{"compound": "PdSe (palladium monoselenide)", "space_group": "P63/mmc", "method": "r²SCAN", "density [g/cm³]": 8.355, "mean distance to the nearest neighbour [Å]": 2.645, "lattice constant a [Å]": 3.834, "lattice constant c [Å]": 5.790, "mean distance from the Se site to its 6 nearest neighbours [Å]": 2.645, "measured": "PdSe (P42/m): density 7.8 g/cm³"}
{"compound": "C3H10Cl2N2O4", "space_group": "P-1", "method": "rVV10", "volume [Å³ per atom]": 9.6, "measured": "volume 9.76 Å³/atom (100 K, diffraction)"}